Calculated properties

We ran PET-MAD-S 1.6 (machine-learned potential) on MgHfNi4 [F-43m] (-2.4% biaxial strain in the (001) plane) and found that its volume is 12.5 Å³ per atom.
When ZrTaGaC [#186] is calculated with r2SCAN, the volume is 15.4 Å³ per atom.
When Li₃BiO₄ [#217] is calculated with PET-OMAD-S (machine-learned potential), the volume is 10.2 Å³ per atom.
We ran r2SCAN on ordered La₂Ru₂Al₀.₅Ga₀.₅ [#5] (+1.2% biaxial strain in the (100) plane) and found that its volume is 22.4 Å³ per atom.
We ran PBEsol on Li₃Au₈ [#12] and found that its volume is 16.0 Å³ per atom.
We ran r2SCAN on Ca4As2HBr [R-3m] (R-3m order with 20% unlike pairs) and found that its volume is 26.2 Å³ per atom.
We ran HSE06+D3 on SiCl₄ [#217] (remark: doubtful: two programs disagree under rev-vdW-DF2) and found that its volume is 36.6 Å³ per atom.
We ran PBEsol on BeTe [#216] and found that its volume is 22.0 Å³ per atom.
We ran r2SCAN on Mg2AsP7 [P1] (-1% uniaxial strain along [001]) and found that its volume is 20.0 Å³ per atom.
We ran HSE12 on rock-salt AlN (-2% uniaxial strain along [110]) and found that its volume is 8.0 Å³ per atom. As measured, unstrained AlN (P63mc) has a volume of 10.43 Å³/atom (diffraction).
We ran PBE0-1/3 on stannite-type Cu₂ZnGeSe₄ (+0.75% biaxial strain in the (110) plane) and found that its volume is 22.2 Å³ per atom. As measured, unstrained Cu2ZnGeSe4 (I-42m) has a volume of 21.73 Å³/atom (diffraction).
We ran r2SCAN+D3(BJ) on C4H10Se [P1] (+0.5% biaxial strain in the (010) plane) (remark: doubtful) and found that its volume is 9.4 Å³ per atom.
We ran r2SCAN on SrLaZn₂Si₂ [#164] (+1.5% biaxial strain in the (0001) plane) and found that its volume is 23.7 Å³ per atom.
When Na2SeS [P63mc] is calculated with PBEsol, the volume is 23.1 Å³ per atom.
We ran MACE-MPA-0 (machine-learned potential) on Ti₂Pd₂InSb [#40] (at 2.5 GPa) and found that its volume is 19.5 Å³ per atom.
We ran SevenNet-0 (machine-learned potential) on ScHfNi₄Si₂ [#38] and found that its volume is 13.8 Å³ per atom.
We ran PET-MAD-S 1.6 (machine-learned potential) on Ta4VWMn2 [P4/mmm] (+2% biaxial strain in the (001) plane) and found that its volume is 15.8 Å³ per atom.
When ordered Zn₀.₅Cd₀.₅S₀.₅Se₀.₂₅Te₀.₂₅ [#5] is calculated with PBEsol, the volume is 24.7 Å³ per atom.
We ran HSE06 on TaWIrCo5 [Amm2] and found that its volume is 11.9 Å³ per atom.
We ran PBEsol on CrSn2 [Fddd] and found that its volume is 18.6 Å³ per atom. In experiments on it, the volume is 19.68 Å³/atom (diffraction).
When PtPd₂Al [#69] (+2% uniaxial strain along [100]) is calculated with r2SCAN, the volume is 14.7 Å³ per atom.
When ordered LaSbO₂I₁.₅Br₀.₅ [#107] is calculated with r2SCAN+D3(BJ), the volume is 23.9 Å³ per atom.
We ran PET-OMat-S (machine-learned potential) on ordered MgS₀.₅Se₀.₅ [#141] and found that its volume is 19.4 Å³ per atom.
We ran BEEF-vdW on ordered Mg₀.₂₅Hg₀.₇₅Se [#7] and found that its volume is 30.7 Å³ per atom.
When YSc₂InN [#123] is calculated with PBEsol, the volume is 18.7 Å³ per atom.
We ran PBEsol on YSc₅AlN₇ [#160] and found that its volume is 11.2 Å³ per atom.
We ran PBEsol on Pd3Te8 [R-3] (+2.4% uniaxial strain along [0001]) and found that its volume is 24.7 Å³ per atom.
When Ni2SiSe4 [Fd-3m] is calculated with optPBE-vdW, the volume is 19.7 Å³ per atom.
We ran HSE06 on CuCdGaS₃ [#9] (P1 order with 71% unlike pairs) and found that its volume is 21.0 Å³ per atom.
We ran r2SCAN+rVV10 on Ge₂H₁₂B₂N₂ [#14] (at 1 GPa) and found that its volume is 8.7 Å³ per atom.
We ran HSEsol on PbTa₇O₉ [#123] and found that its volume is 12.4 Å³ per atom.
We ran rev-vdW-DF2 on I-Cu₂WS₄ and found that its volume is 21.2 Å³ per atom.